Formula; Symmetry; System; Theory; Computed band-gap energy [eV]; experimental value
HfS3; P21/m; -; PBE+D3(BJ); 1.02; optical gap = 2.8 eV (ZrSe3 type, optical absorption)
ZnO(10-10); -; 8.4 Å film; HSE06@PBE; 2.68; bulk ZnO (hexagonal, P63mc): band gap = 3.3 eV
MoWS4; Cm; -; HSE06@PBE; 1.33; MoWS4 (alloy, P63/mmc): band gap = 1.4 eV (photoluminescence at ambient conditions)
BiTeI; P6_3mc; two-dimensional crystal, 4 layers; PBE0@PBE; 1.58; bulk BiTeI (trigonal polar layered, P3m1): band gap = 0.36 eV (optical spectroscopy)
L12 AuAg3(1 1 1); Pm-3m; 4.8 Å film; DFT (PBE); 0.00; -
AlGa3As4(11-20); P3m1; 6.0 Å film; HSE06+D3(BJ); 1.48; Ga0.75Al0.25As (alloy, F-43m): band gap = 1.81 eV (film, 300 K, direct, reflectivity)
AlScGaIn3N6; Cm; -; rSCAN; 1.39; -
Ga3Al; Pm-3m; -; DFT (PBE); 0.00; -
Hf3S5Se; Cm; -; HSE06@PBE; 1.56; Hf3S5Se (alloy, P-3m1): band gap = 1.73 eV (300 K, optical absorption edge)
Cr2SbTe; P-6m2; (11-20) surface, 6.0 Å film; DFT (r2SCAN); 0.00; -
A-La2O3(0001); -; 6.2 Å film; HSE06@PBE; 5.40; bulk La2O3 (P-3m1): band gap = 5.5 eV
Sn3SSe5; Cm; two-dimensional crystal, 2 layers; PBE+D3(BJ); 0.71; bulk Sn3SSe5 (alloy, P-3m1): optical gap = 1.41 eV (300 K, piezoreflectance)